In3Ag4 (I4/mmm, #139) was studied in r2SCAN, where its formation energy equals -0.02 eV per atom. Within r2SCAN, SnGe5SeTe5 (Cm, #8) is found to have a formation energy of -0.09 eV per atom. Ga2In4PdLa (P4/mmm, #123) was studied in SCAN+rVV10 (remark: doubtful: it includes the strain energy of another functional's geometry), where its formation energy equals -0.57 eV per atom. Mo4W5 (P-3m1) was studied in PET-OMAD-S (machine-learned potential), where its formation energy equals 0.00 eV per atom. SnGa5Ru6 (Cmmm, #65) was studied in r2SCAN, where its formation energy equals -0.28 eV per atom. TiNiCoTa (F-43m, #216) was studied in LDA (remark: doubtful), where its formation energy equals -0.26 eV per atom. Within optB88-vdW, GaIr (Pnma, #62) is found to have a formation energy of -0.28 eV per atom. When GaIr (Pm-3m) is measured, the formation enthalpy is -0.4488 eV/atom (298 K, direct synthesis calorimetry). Within PBEsol, Fe5NiRh4 (P3m1, #156) is found to have a formation energy of 0.10 eV per atom. Within PBEsol, Ge2Si2C (Imm2, #44) is found to have a formation energy of 0.38 eV per atom. BiZrCa2O6 (P2_1/c, #14) was studied in PBEsol, where its formation energy equals -2.64 eV per atom. Within LDA, AlGeNO2 (Imma, #74) (remark: doubtful: it includes the strain energy of another functional's geometry) is found to have a formation energy of -1.55 eV per atom. HfLaSbO6 (P312, #149) was studied in HSE06, where its formation energy equals -2.89 eV per atom.